| Formula | Space group | System | Method | Remark | Result | experiment |
|---|---|---|---|---|---|---|
| Fe₄Zr₄Ge₇ | Fmmm | - | DFT-PBE | - | net magnetic moment 0.15 μB/atom | - |
| MoSeTe | P6̄m2 | - | HSE06@PBE | - | calculated smallest direct gap 1.071 eV | - |
| SnGe4Si7 | Cm | +2.25% uniaxial strain along [010], other dimensions held | GFN1-xTB (tight binding) | - | calculated band gap 0.23 eV | - |
| PdNiV | P4/nmm | - | WC | - | density of states within about 0.2 eV of the Fermi level 1.028 states/eV per atom; spin polarisation near the Fermi level 26.86 %; largest spin moment on one atom 0.704 μB | - |
| Sc₃C₂I | P3̄m1 | - | DFT-PBEsol | without LO-TO splitting | highest zone-center phonon frequency 577 cm-1 | - |
| NiCuMg | P3m1 | on the lattice of NiCuIn | WC | - | density of states within about 0.2 eV of the Fermi level 0.607 states/eV per atom | - |
| B20 FeSi | - | - | hybrid DFT (HSE06) | doubtful: the step to a band edge, which was taken from another method's bands, may not hold here | calculated band gap 1.42 eV | band gap 0.06 eV (cubic, single crystal, electrical resistivity) |
| ZnMnNiO4 | Imma | - | PET-OMat-S (machine-learned potential) | - | shear modulus (Hill average) 68.41 GPa; Young's modulus (Hill average) 178.8 GPa | - |